DFT results

Task: estimate the vdW-DF-C09 result for TiSnS₄ (space group P3m1).
Answer: computed Eg (direct) 0.563 eV

Task: estimate the PET-MAD-S 1.6 (machine-learned potential) result for TiO2(B) (space group C2/m) (-1.5% uniaxial strain along [010]).
Answer: volume per atom 11.8 Å^3/atom
In the lab, unstrained TiO2 (P42/mnm) shows a volume of 10.38 Å³/atom (diffraction).

Task: estimate the r2SCAN+rVV10 result for Sr₂PtO₂S₂ (space group Imm2) (remark: doubtful).
Answer: density of states N(E) averaged over approximately EF ± 0.2 eV 0.086 states/eV per atom

Q: What does PBE+D3(BJ) give for SnMoSe₂Te₂ (space group P3m1)?
A: The density of states N(E) averaged over approximately EF ± 0.2 eV is 0.320 states/eV per atom.

Task: estimate the PBE result for Lu2CrAl8 (space group P4/mmm).
Answer: lattice constant a 4.214 angstrom and lattice parameter c 11.28 angstrom

Task: estimate the r2SCAN result for KLiBi₂O₆ (space group R3) (remark: doubtful: it includes the strain energy of another functional's geometry).
Answer: formation energy from the elements -1.24 eV atom⁻¹

Q: What does r2SCAN give for HfMo₃N₄ (space group P3̄m1) (-4.5% equibiaxial strain in (0001))?
A: The density of states N(E) averaged over approximately EF ± 0.2 eV is 0.323 states/eV per atom, the strain energy is 89.99 meV per atom and the mean in-plane normal stress in the tension-positive convention is -32.93 GPa.

Q: What does r2SCAN give for ScInO₃ (space group R32) (-1% equibiaxial strain in (0001)) (remark: doubtful)?
A: The direction-averaged hole mass mh (harmonic mean) is 1.392 m_e.

Q: What does HSE06@PBE give for Li6PAs (space group P-6m2) (+3% biaxial strain in the (10-10) plane)?
A: The computed bandgap is 1.25 eV.

Q: What does revPBE give for Ti₈C₅ (space group R3̄m)?
A: The density of states N(E) averaged over approximately EF ± 0.4 eV is 0.504 states/eV per atom.

Task: estimate the PBEsol result for TiSiO4 (space group F-43m) (remark: doubtful).
Answer: direction-averaged hole mass mh (harmonic mean) 1.628 m_e

Q: What does PET-OMat-S (machine-learned potential) give for BiScO₃ (space group R3c)?
A: The volume per atom is 14.1 Å^3/atom.
When BiScO3 (C2) is measured, the volume is 13.73 Å³/atom (diffraction).

Q: What does PBEsol give for PbMgSeTe (space group P3m1)?
A: The computed Eg (direct) is 1.788 eV.

Q: What does PET-OMat-S (machine-learned potential) give for IrRh₂Co₃ (space group Cm)?
A: The polycrystalline shear modulus in the Voigt-Reuss-Hill approximation is 100.9 GPa, the E_Hill is 250.4 GPa, the polycrystalline Poisson's ratio ν (Hill average) is 0.241, the longitudinal sound velocity vl (polycrystalline) is 4.857 km s⁻¹, the transverse sound velocity vt of the polycrystalline aggregate is 2.838 km s⁻¹ and the ΘD (elastic) is 401.7 K.

Task: estimate the r2SCAN result for HfZrTi2O8 (space group C2/m).
Answer: lattice constant a 11.62 angstrom, length of lattice vector b 3.431 angstrom, lattice parameter c 6.329 angstrom, crystal density 6.637 g/cm3, ⟨dNN⟩ 2.009 angstrom and conventional unit-cell parameter β 101.8 degrees

Task: estimate the r2SCAN+SOC result for ordered In₀.₅Ga₀.₅P (space group R3̄m).
Answer: density of states N(E) averaged over approximately EF ± 0.2 eV 0.501 states/eV per atom and average band velocity magnitude at EF 6.887 10⁵ m/s

Task: estimate the LDA result for PbZnSSe (space group P3m1) (+1.5% strain applied along the [0001] axis).
Answer: volume per atom 23.3 Å^3/atom

Task: estimate the rSCAN result for NaCl-type SrTe (-1.2% strain applied along the [001] axis).
Answer: volume per atom 37.4 Å^3/atom

Q: What does SevenNet-l3i5 (machine-learned potential) give for ordered In₀.₆₂₅Al₀.₃₇₅N (space group C2/m) (+1% equibiaxial strain in (010))?
A: The strain energy is 2.589 meV per atom and the mean in-plane normal stress in the tension-positive convention is 3.620 GPa.

Task: estimate the PW91 result for MgGeN₂ (space group P3m1).
Answer: volume per atom 12.6 Å^3/atom

Q: What does PW91 give for GaAlInP3 (space group Cm)?
A: The computed bandgap is 1.36 eV.

Task: estimate the MACE-MPA-0 (machine-learned potential) result for In₄AlP₃As₂ (space group R3m) (-2.4% equibiaxial strain in (0001)).
Answer: strain energy 13.01 meV per atom and mean in-plane normal stress in the tension-positive convention -3.372 GPa

Task: estimate the PBE result for Hf₂Zr₃MoN₆ (space group Cm) (-2.25% equibiaxial strain in (100), other strain components zero).
Answer: ⟨dNN⟩ 2.202 angstrom, shortest Hf nearest-neighbour distance 2.197 angstrom and distance from Hf to its farthest first-shell neighbor 2.293 angstrom

Q: What does PET-MAD-S 1.6 (machine-learned potential) give for AgZnGaAs₂ (space group P2/m)?
A: The formation energy from the elements is 0.14 eV atom⁻¹.